First-principles data

PBEsol run on V2NbGa2 [P4/mbm] (remark: without LO-TO splitting) finished: top optical phonon = 349 cm-1
HSEsol run on wurtzite zinc telluride, +3% (11-20) biaxial strain, out-of-plane dimension fixed finished: calculated smallest direct gap = 1.645 eV; vs measured: ZnTe (P63mc): band gap 2.3 eV (nanostructure, micro-photoluminescence of single nanowires at room temperature)
HSE06 run on orthorhombic WCrPd6 [Pmm2] (remark: doubtful: it includes the strain energy of another functional's geometry) finished: energy of formation = -0.2 eV/atom
PET-OMat-S (machine-learned potential) run on Fe6IrSi [R-3m] finished: volume = 12 Å³/atom
PBEsol run on double perovskite barium zinc tungstate finished: density = 7.776 g/cm³, mean distance to the nearest neighbour = 2.135 Å, lattice constant a = 8.090 Å, mean distance from the Zn site to its 6 nearest neighbours = 2.115 Å; vs measured: a = 8.116 Å
PBEsol run on NbPt [P2/m] finished: density of states within about 0.2 eV of the Fermi level = 0.559 states/eV per atom
HSE06 run on trigonal SrPb2Te3 [P-3m1] finished: volume = 36 Å³/atom
r2SCAN run on cubic yttrium monoarsenide (YAs) [Pm-3m], in the YSb lattice finished: mean distance to the nearest neighbour = 3.293 Å, mean distance from the As site to its 8 nearest neighbours = 3.293 Å
MS1 run on trigonal CoIr2In3 [P-3m1] finished: net moment = 0.2 μB/atom
HSE06+D3(BJ) run on orthorhombic CH3GeNO [Pnma] finished: mean electron mass = 1.13 m_e
HSE06 run on HgZnSSe [R3m] finished: volume = 25 Å³/atom
PBEsol+DMFT run on tetragonal FeAlSn [I4mm], biaxially strained by +2.25% in the (001) plane finished: largest lasting moment of a d shell in the paramagnet = 0.926 μB, largest instantaneous moment of a d shell = 1.856 μB, mass enhancement of the quasiparticles = 2.999